ZrSe2O6 [P-3m1], -1.5% biaxial strain parallel to (0001) by rev-vdW-DF2 → calculated Eg (direct) 3.842 eV
InSe, freestanding sheet by r2SCAN meta-GGA → ionization potential 6.22 eV
CuGaClBr3 [P1] by GGA-PBEsol → calculated Eg (direct) 1.829 eV
MgPb5Se2Te4 [P3m1] by GGA-PBEsol → V/N 37.5 Å³ per atom
MnTe2 [C2/m] by DFT-LDA → net spin moment 1.01 μB/atom
Sb2AlP2As [I4/mmm] by HSE06 hybrid DFT (remark: doubtful: it includes the strain energy of another functional's geometry) → formation enthalpy 0.04 eV atom⁻¹
La2CoGa8 [P4/mmm], uniaxially strained by -2% along [100] by DFT-LDA → electronic density of states near the Fermi level (within about 0.4 eV) 0.427 states/eV per atom
Ti6IrCu [I4/mmm] by PET-MAD-S 1.6 (machine-learned potential) → formation enthalpy -0.32 eV atom⁻¹
Ti5Ru6Al [Immm] by MACE-MPA-0 (machine-learned potential) → formation enthalpy -0.79 eV atom⁻¹
Na2LiSbS4 [C2] by MACE-MPA-0 (machine-learned potential) → G_VRH 6.35 GPa, isotropic Young's modulus in the Voigt–Reuss–Hill (VRH) scheme 17.17 GPa, frequency of the highest optical mode at Γ in the computed cell 446.8 1/cm, ν_VRH 0.353, aggregate compressional wave velocity VP 3.332 km/s, polycrystalline transverse sound velocity 1.589 km/s
UCuP2 [I4/mmm] by LDA (VWN) → electronic density of states near the Fermi level (within about 0.2 eV) 1.387 states/eV per atom, spin polarisation of the electronic states near the Fermi level 58.13 %, maximum site-projected spin moment 1.320 μB
monoclinic benzene (C6H6) by DFT-LDA → V/N 8.3 Å³ per atom; vs measured: volume = 8.58 Å³/atom (296 K, diffraction)